In2PSb (space group No. 156) by r²SCAN (remark: doubtful: it includes the strain energy of another functional's geometry) -> heat of formation -0.25 eV atom⁻¹
Zn2SSe (space group P3m1), at 1.5 GPa by HSE06 -> calculated lowest direct bandgap 2.819 eV
I2MoP2W (space group No. 187) by rev-vdW-DF2 -> density of states within about 0.2 eV of the Fermi energy 0.672 states/eV per atom
LaNO2Ti (space group No. 51) by PBE -> hole conductivity effective mass (directional harmonic mean) 0.465 m_e
B8CrFe (space group No. 10), (001) in-plane biaxial strain of +2.4% by PBEsol (remark: doubtful: the average over energy may be far from the value at the Fermi level itself, and can even change the other way) -> density of states within about 0.2 eV of the Fermi energy 0.196 states/eV per atom
Co4NiSi10 (space group I4/m), -2.25% biaxial strain in the (001) plane, other dimensions held by PBEsol (remark: doubtful) -> energy relative to the unstrained structure 17.61 meV atom⁻¹
BBe2F2O3Rb (space group No. 155) by MACE-MPA-0 (machine-learned potential) -> volume 13.4 Å^3/atom [measured: volume 12.53 Å³/atom (293 K, diffraction)]
Si3Sn (space group No. 156) by PBEsol -> lowest zone-center optical phonon frequency (negative if imaginary) 64.44 cm-1
GaInP2 (space group No. 8) by GFN1-xTB (tight binding) -> volume 24.1 Å^3/atom
Cd3HgS5Zn (space group No. 8) by MACE-MPA-0 (machine-learned potential) -> VRH shear modulus G 17.11 GPa, VRH-averaged elastic modulus E 46.32 GPa, Poisson's ratio (Voigt–Reuss–Hill average) 0.354, polycrystalline longitudinal sound velocity 3.869 km/s, polycrystalline transverse sound velocity 1.841 km/s, Debye temperature ΘD from the average sound velocity 210.5 K
AlGaIn4P6 (space group No. 8), +3% axial strain along [100] at fixed cross-section by PET-MAD-S 1.6 (machine-learned potential) -> energy relative to the unstrained structure 6.949 meV atom⁻¹, longitudinal stress in uniaxial tension (+) or compression (−) 3.082 GPa
Hf3O8Zr (space group No. 10) by HSE03 -> calculated lowest direct bandgap 5.097 eV
Al3GaO6 (space group No. 148), R-3-type order, 12% pairs of dissimilar atoms by PBEsol -> density ρ 4.620 g/cc, average distance from each atom to its closest neighbor 1.870 Å, a-axis length 4.832 Å, lattice parameter c 26.30 Å
antifluorite Mg2Sn (space group No. 225), at a pressure of 1 GPa by PBEsol -> lowest zone-center optical phonon frequency (negative if imaginary) 208.0 cm-1
CdCu3S4 (space group No. 99) by rev-vdW-DF2 -> density of states within about 0.2 eV of the Fermi energy 0.338 states/eV per atom
Ti5W3 (space group Im-3m) by PET-OMat-S (machine-learned potential) (remark: without LO-TO splitting) -> ω_max(Γ) 233 cm-1
O4ScTa (space group No. 15), with the lattice vectors of YTaO4 by PBEsol (remark: without LO-TO splitting) -> ω_max(Γ) 739 cm-1
GaTe, sheet by r²SCAN -> electron affinity χ 3.70 eV
HgMg2Pt2Si2Tl (space group No. 156) by SevenNet-l3i5 (machine-learned potential) -> volume 20.4 Å^3/atom
CdCu2F8Zn (space group No. 66) by PBE -> volume 12.0 Å^3/atom
As2Hf2S (space group No. 164) by PBE -> density ρ 7.393 g/cc, average distance from each atom to its closest neighbor 2.630 Å, a-axis length 3.750 Å, lattice parameter c 9.940 Å, avg. NN distance at the As site (4 neighbors) 2.884 Å
Nb4AsP3 (space group C2), -2.4% uniaxial strain along [010] by PBE (remark: doubtful) -> density of states within about 0.2 eV of the Fermi energy 0.120 states/eV per atom
tetragonal O2Zr, +1.2% strain applied along the [110] axis by PBEsol -> static εr 57.4 [measured: unstrained O2Zr (tetragonal, P42/nmc): static permittivity 26 (ceramic, 298 K, at 100 kHz)]
GePb2Sn (space group No. 156) by PBE -> volume 34.8 Å^3/atom
AgAlCu (space group No. 44), +3% strain applied along the [001] axis by PBE -> volume 14.9 Å^3/atom
Mn4H5 (space group P-42m) by PBE -> volume 7.6 Å^3/atom
Ba2MnO6Te (space group No. 139) by r²SCAN -> largest on-site spin moment 4.470 μB [measured: Ba2MnO6Te (Fm-3m): ordered moment 4.34 μB (for Mn, 2.1 K, neutron powder diffraction)]
RuW (space group No. 166) by r²SCAN -> density of states within about 0.2 eV of the Fermi energy 0.866 states/eV per atom, mean Fermi speed 5.962 10⁵ m/s
GeO8SiSn2 (space group No. 65) by SevenNet-l3i5+D3(BJ) (machine-learned potential) -> lowest zone-center optical phonon frequency (negative if imaginary) 119.8 cm-1
CdI2, isolated sheet by PW91 -> E_vac − E_VBM 6.45 eV
CrSe2 (space group P63/mmc) by rVV10 (remark: without LO-TO splitting) -> ω_max(Γ) 382 cm-1
O4SiSn (space group No. 216), at a pressure of 5 GPa by PBE -> volume 21.8 Å^3/atom